{"formula": "MnPtAs", "sg": "No. 216", "case": "NM calculation", "xc": "LDA", "remark": "doubtful: it includes the strain energy of another functional's geometry", "energy relative to the ferromagnetic start [meV per Mn atom]": 1403}
{"formula": "AlB₃N₄", "sg": "No. 25", "case": "external pressure of 2 GPa", "xc": "PBEsol+D3(BJ)", "computed band gap [eV]": 2.22}
{"formula": "HfWO5", "sg": "Pm", "xc": "r2SCAN", "mean electron effective mass [electron masses]": 0.74}
{"formula": "Na₂CdSnSe₄", "sg": "No. 12", "case": "-1.5% biaxial strain parallel to (010)", "xc": "PBEsol", "longest distance from Se to its first shell of neighbours [Å]": 3.025, "strain normal to the (010) plane [%]": 0.932}
{"formula": "HfPdSe₂Te₂", "sg": "No. 6", "xc": "PBE+D3(BJ)", "density of states within about 0.2 eV of the Fermi level [states/eV per atom]": 0.330, "Drude plasma energy (mean over directions) [eV]": 2.180, "resistivity times mean free path, ρλ (mean over directions) [10⁻¹⁶ Ω m²]": 39.65}
{"formula": "rhombohedral CsGeI₃", "case": "biaxially strained by +1% in the (112̄0) plane, cell otherwise fixed", "xc": "PBEsol", "hole mass (harmonic mean over directions) [m_e]": 0.157, "mean in-plane stress, positive in tension [GPa]": 0.294}
{"formula": "ilmenite MgTiO₃", "xc": "rigid-ion Morse (force field)", "elastic constant C44 [GPa]": 56.78, "Poisson's ratio (Hill average)": 0.293, "longitudinal speed of sound in a polycrystal [km/s]": 8.458, "transverse speed of sound in a polycrystal [km/s]": 4.574, "elastic Debye temperature [K]": 692.5, "experiment": "longitudinal speed of sound = 8.38 km/s (ilmenite structure, polycrystal), transverse speed of sound = 4.49 km/s (ilmenite structure, polycrystal), Debye temperature = 687 K (from elastic constants, from the density and sound velocities measured by Liebermann)"}
{"formula": "TiTa₈AlC₆", "sg": "No. 187", "xc": "MACE-MPA-0 (machine-learned potential)", "elastic constant C44 [GPa]": 91.02}
{"formula": "Ga₂Al₃As₅", "sg": "No. 119", "case": "+0.8% biaxial strain parallel to (001)", "xc": "PBE", "remark": "without LO-TO splitting", "highest zone-center phonon frequency [cm⁻¹]": 370}
{"formula": "Ta2O5", "sg": "Cm", "case": "-0.8% uniaxial strain along [001]", "xc": "PBE", "remark": "doubtful", "hole mass (harmonic mean over directions) [m_e]": 2.328}
{"formula": "Ge₅Si₇", "sg": "No. 156", "case": "uniaxial [11̄00] strain of +2%, laterally clamped", "xc": "r2SCAN", "computed smallest direct gap [eV]": 0.491}
{"formula": "TiFe₃O₆", "sg": "No. 146", "xc": "SevenNet-0 (machine-learned potential)", "volume [Å³ per atom]": 10.7}
{"formula": "LuNi₂B₂C", "sg": "No. 139", "case": "uniaxial strain ε = +1.5% along [110]", "xc": "PBEsol", "density of states within about 0.2 eV of the Fermi level [states/eV per atom]": 0.482, "energy relative to the unstrained cell [meV/atom]": 2.094, "uniaxial stress, positive in tension [GPa]": 4.297}
{"formula": "NbMoN₂", "sg": "No. 187", "case": "using the WMoN₂ cell parameters", "xc": "optB88-vdW", "density of states within about 0.2 eV of the Fermi level [states/eV per atom]": 0.387}
{"formula": "ZnGeN₂", "sg": "No. 156", "xc": "PBE", "volume [Å³ per atom]": 12.0, "experiment": "ZnGeN2 (Pna21): volume = 11.40 Å³/atom (diffraction)"}
{"formula": "Ti3Nb3Ga2", "sg": "Pmm2", "xc": "PBEsol", "volume [Å³ per atom]": 16.2}
{"formula": "Y₂C₂IBr", "case": "2D slab", "xc": "SCAN", "remark": "doubtful: the k-mesh, or the interpolation on it, may be too coarse", "density of states within about 0.2 eV of the Fermi level [states/eV per atom]": 0.304}
{"formula": "CoFe", "sg": "No. 65", "case": "uniaxial strain ε = -0.5% along [001]", "xc": "SCAN", "density of states within about 0.2 eV of the Fermi level [states/eV per atom]": 0.487, "mean Fermi velocity [10⁵ m/s]": 5.725, "spin polarisation near the Fermi level [%]": -43.70, "largest spin moment on one atom [μB]": 2.778, "energy relative to the unstrained cell [meV/atom]": 0.486, "uniaxial stress, positive in tension [GPa]": -1.549, "experiment": "unstrained CoFe (Pm-3m): ordered moment = 2.9 μB (for Fe, ordered alloy, neutron diffraction and magnetometer)"}
{"formula": "rock-salt VH", "sg": "No. 225", "xc": "LDA", "formation energy [eV per atom]": -0.31}
{"formula": "Co₂RuPtSi₈", "sg": "No. 25", "xc": "PBE", "density of states within about 0.4 eV of the Fermi level [states/eV per atom]": 0.397}
{"formula": "InGaPSb", "sg": "No. 156", "xc": "MACE-MPA-0+D3(BJ) (machine-learned potential)", "lowest optical phonon at the zone centre (negative if imaginary) [cm⁻¹]": 50.99}
{"formula": "Cu", "xc": "PBEsol", "bulk modulus [GPa]": 165, "experiment": "bulk modulus = 137 GPa (fcc, 298 K)"}
{"formula": "SnSi₇", "sg": "No. 156", "case": "-1% biaxial strain parallel to (0001)", "xc": "r2SCAN", "strain normal to the (0001) plane [%]": 0.362}
{"formula": "rhombohedral KAsF₆", "xc": "LDA", "shear modulus (Hill average) [GPa]": 19.01, "Young's modulus (Hill average) [GPa]": 48.63, "elastic constant C11 [GPa]": 67.83, "elastic constant C12 [GPa]": 24.25, "elastic constant C13 [GPa]": 15.72}